Measurements on Se2Sn (P-3m1) at ambient pressure find a volume of 25.74 Å³/atom (diffraction). 1T-Se2Sn (P-3m1) (under 1 GPa pressure) was studied in r2SCAN+rVV10+SOC, where its cell volume per atom equals 25 Å3/atom. Ca2In2O5 (I-42m) was studied in DSH, where its theoretical energy gap equals 3.9 eV.